How well do first-principles methods describe CaBe2Ge2-type NdNi2As2?

Lattice constant c
- calculated, DFT-PBE: 9.464 Å
- expt.: 9.86 Å (diffraction)

Volume
- calculated, DFT-PBE: 16.78 Å³/atom
- calculated, DFT-PBEsol: 16.12 Å³/atom
- calculated, DFT-r2SCAN: 16.5 Å³/atom
- calculated, DFT (LDA): 15.69 Å³/atom
- expt.: 16.15 Å³/atom (diffraction)

Lattice constant a
- calculated, DFT-PBE: 4.211 Å
- expt.: 4.047 Å (diffraction)